Computed values

According to SCAN, orthorhombic IrRu<sub>5</sub>W<sub>2</sub> [Amm2, no. 38] has an electronic density of states near the Fermi level (within about 0.2 eV) of 0.804 states/eV per atom.

According to rev-vdW-DF2, CsRbLi2Te2 [P4mm] has a volume per atom of 33.4 Å3/atom.

At the HISS level, HgCd5S4Te2 [R3] shows a single-crystal elastic constant C13 of 37.76 GPa, a single-crystal elastic constant C33 of 91.63 GPa, a single-crystal elastic constant C44 of 15.21 GPa, a Poisson's ratio from the Hill-averaged bulk and shear moduli of 0.352, a longitudinal sound velocity v<sub>l</sub> (polycrystalline) of 3.724 km/s and a transverse elastic wave velocity in the polycrystal of 1.782 km/s.

At the MACE-MPA-0 (machine-learned potential) level, rhombohedral Ga<sub>4</sub>P<sub>4</sub>SZn [R3m, no. 160] (remark: without LO-TO splitting) shows a highest optical phonon frequency at Γ of 356 cm^-1.

According to r2SCAN meta-GGA, orthorhombic AuCdCsSe<sub>2</sub> [Cmme, no. 67] (-0.75% biaxial strain in the (001) plane) has a wavenumber of the lowest-lying optical phonon at the Brillouin zone centre (negative if imaginary) of 34.07 cm^-1, a ⟨ε<sub>∞</sub>⟩ of 5.162 and a long-wavelength index of refraction (isotropic average) of 2.272.

At the PET-OMAD-S (machine-learned potential) level, tetragonal Nb<sub>3</sub>Se<sub>4</sub>Ta<sub>5</sub> [I4mm, no. 107] (remark: doubtful: it includes the strain energy of another functional's geometry) shows an energy of mixing ΔE<sub>mix</sub> (reference states: Ta<sub>2</sub>Se and Nb<sub>2</sub>Se, both in space group P4/nmm) of -19.28 meV/atom.

According to DFT-LDA, rhombohedral CdSbScTe [R3m, no. 160] has an enthalpy of formation of -0.43 eV/atom.

According to DFT (PBEsol), YAg [Pm-3m] has a unit-cell parameter a of 3.581 angstrom, a density of 7.117 g/cc, an average nearest-neighbor distance ⟨d<sub>NN</sub>⟩ of 3.101 angstrom and a mean separation ⟨d⟩ between silver and its 8 closest neighbors of 3.101 angstrom. Experimentally, it has a = 3.61 Å (diffraction).

At the PET-MAD-S 1.6 (machine-learned potential) level, orthorhombic HgTe<sub>6</sub>Zn<sub>5</sub> [C222, no. 21] shows an enthalpy of formation of -0.53 eV/atom.

At the SevenNet-0 (machine-learned potential) level, rhombohedral LiN<sub>2</sub>Ta [R-3m, no. 166] (remark: without LO-TO splitting) shows a highest optical phonon frequency at Γ of 594 cm^-1.

At the DFT (PBEsol) level, antifluorite Be<sub>2</sub>Si shows an enthalpy of formation of 0.23 eV/atom.

At the optB86b-vdW level, tetragonal HgRhZr<sub>2</sub> [P4/mmm, no. 123] (remark: doubtful: it relaxed to a cell whose proportions differ from the given one's by over 8%) shows an enthalpy of formation of -0.47 eV/atom.

At the PET-OMat-S (machine-learned potential) level, NiTaF6 [Fm-3m] (remark: doubtful: the cell is unstable against strain in DFT) shows a longitudinal sound velocity v<sub>l</sub> (polycrystalline) of 3.468 km/s, a transverse elastic wave velocity in the polycrystal of 1.136 km/s and an elastic Debye temperature θ<sub>D</sub> of 147.3 K.

At the PET-MAD-S 1.6 (machine-learned potential) level, ZnTaN2 [I41/amd] (remark: without LO-TO splitting) shows a highest optical phonon frequency at Γ of 585 cm^-1.

According to r2SCAN meta-GGA, tetragonal PbSe<sub>2</sub>Sn [P4/mmm, no. 123] (+1.6% biaxial strain in the (001) plane, other dimensions held) (remark: without LO-TO splitting) has a highest optical phonon frequency at Γ of 89 cm^-1.

According to r2SCAN meta-GGA, GaB3As2PSb [Cm] has a mean distance d<sub>avg</sub> of the 4 nearest atoms from the B site of 2.158 angstrom.

At the HSE06 hybrid DFT level, InAlAsSb [Pmm2] (remark: without LO-TO splitting) shows a highest optical phonon frequency at Γ of 343 cm^-1.

At the SOGGA level, BiAlTe3 [P21/m] shows a wavenumber of the lowest-lying optical phonon at the Brillouin zone centre (negative if imaginary) of 21.07 cm^-1.

At the r²SCAN+D3(BJ) level, orthorhombic LaSe<sub>3</sub>Y [Fdd2, no. 43] shows a volume per atom of 31.5 Å3/atom.

At the r2SCAN meta-GGA level, orthorhombic Ni<sub>3</sub>S [Cmcm, no. 63] (+1.5% biaxial strain in the (001) plane) (remark: without LO-TO splitting) shows a highest optical phonon frequency at Γ of 423 cm^-1.

At the DFT (PBEsol) level, trigonal SSe<sub>2</sub>Sr<sub>3</sub> [P-3m1, no. 164] shows an electron effective mass m* of 0.38 m₀.

At the r²SCAN+D3(BJ) level, NbW2MoB4 [Amm2] shows a volume per atom of 10.4 Å3/atom.

At the r²SCAN+D4 level, trigonal AgCdCl<sub>3</sub> [P-31m, no. 162] (on the lattice of MgAgCl3) shows a ⟨ε<sub>∞</sub>⟩ of 3.694, a long-wavelength index of refraction (isotropic average) of 1.922 and an optical birefringence (extraordinary minus ordinary) of -0.092.

At the DFT-LDA level, tetragonal AgBaO<sub>2</sub> [P4/mmm, no. 123] shows a volume per atom of 15.7 Å3/atom.